Simulation summary

Cd2PbSe4Zn [P1] / HSE / calculated bandgap energy: 1.83 eV
Pb2Sn2Se3Te [P4mm] / GGA-PBEsol / calculated bandgap energy: 0.47 eV
AuMnNi4 [P-1] / HSE03 (remark: not the ground state) / calculated bandgap energy: 0.00 eV
BiEu2Sb2 [Immm], +1% [010] uniaxial strain / r²SCAN / calculated bandgap energy: 0.00 eV
PdSe2 [Pa-3], at 15 GPa / GGA-PBEsol / calculated bandgap energy: 0.00 eV [expt.: PdSe2 (Pbca) at ambient pressure: band gap 0.4 eV (powder, resistivity)]
FeGeSc [I4/mmm], without spin polarization / r²SCAN / calculated bandgap energy: 0.00 eV
FO2Pd [C2221] / r2SCAN+SOC / calculated bandgap energy: 0.00 eV
Ga4NPAs2 [C2] / HSE / calculated bandgap energy: 0.81 eV